LaTeO3F (P-1) (+1% uniaxial strain along [100], other dimensions held) was studied in r2SCAN, where its computed band gap equals 4.23 eV.
Within HSE06, Rb2Ca2SbBi (P4mm) (-3% uniaxial strain along [100]) is found to have a computed band gap of 1.78 eV.
AlO4V (Fd-3m, #227) was studied in evGW@r2SCAN, where its computed band gap equals 6.18 eV.
Within HISS, BiIrTi (F-43m, #216) (under an applied pressure of 2 GPa) is found to have a computed band gap of 1.84 eV.
Be2SSe4Zn3 (R3m, #160) (under an applied pressure of 6 GPa) was studied in r2SCAN0, where its computed band gap equals 4.04 eV.
Ba2InNi2 (R-3m, #166) (under an applied pressure of 2 GPa) was studied in PBEsol, where its computed band gap equals 0.00 eV.
AsGa2In2P3 (Cmm2, #35) (same cell size and shape as In2Ga2P3Sb) was studied in HSE06, where its computed band gap equals 1.07 eV.
Within evGW0@PBEsol, SeTe2 (P63mc, #186) (+3% [1-100] uniaxial strain, lateral dimensions fixed) is found to have a computed band gap of 0.51 eV.
Within optB86b-vdW, Al5Ru3 (P-6m2, #187) is found to have a computed band gap of 0.00 eV.
Within LMBJ, wurtzite GaSb (P63mc, #186) is found to have a computed band gap of 0.72 eV. Experimentally, GaSb (P63mc) has a band gap of 0.84 eV (nanostructure, monochromated valence EELS onset).
Within GW (G₀W₀@r2SCAN), O2Pt (P63mc, #186) ((0001) in-plane biaxial strain of +1%) is found to have a computed band gap of 2.64 eV. In experiments on O2Pt (P-3m1), the band gap is 1.8 eV (nanostructure, quoted from Jin et al.).
HfZrZnIn (P4mm) (on the lattice of HfTiZnIn) was studied in SCAN, where its computed band gap equals 0.00 eV.
Within HSE06, GaAlSSe2 (Cc) (-4.5% biaxial strain in the (001) plane, other dimensions held) is found to have a computed band gap of 3.19 eV.
Within HSE06, ordered Zn0.5Cd0.5Br2 (P2221, #17) is found to have a computed band gap of 4.16 eV.
ordered Mg0.75Hg0.25S (P-43m, #215) ((110) in-plane biaxial strain of +3%) was studied in DD-r2SCANH+SOC, where its computed band gap equals 3.35 eV.
Within PBEsol, CsLa2O4Rb (P-6m2, #187) is found to have a computed band gap of 3.04 eV.
Ti3AuN (Pm-3m) was studied in HISS, where its computed band gap equals 0.00 eV.
Within WC, Ru4AlSn3 (Im-3m) is found to have a computed band gap of 0.00 eV.
chalcopyrite As2MgSi (I-42d, #122) was studied in LDA, where its computed band gap equals 1.05 eV. Measurements on it find an optical gap of 1.83 eV (at an unstated temperature).
Within RS-DDH, Cu3In3SiSe8 (P-4) (on the lattice of Cu3Ga3SiSe8) is found to have a computed band gap of 1.51 eV.
Within HSE06, Y4TeSe3F4 (Cm) is found to have a computed band gap of 1.94 eV.
Within optB86b-vdW, MgSn2 (C2/m, #12) (same cell size and shape as InSn2) is found to have a computed band gap of 0.00 eV.
B3GaN4 (P-43m, #215) was studied in B3LYP, where its computed band gap equals 5.64 eV.
KGaO2 (P-3m1) was studied in PBEsol+D3, where its computed band gap equals 3.49 eV.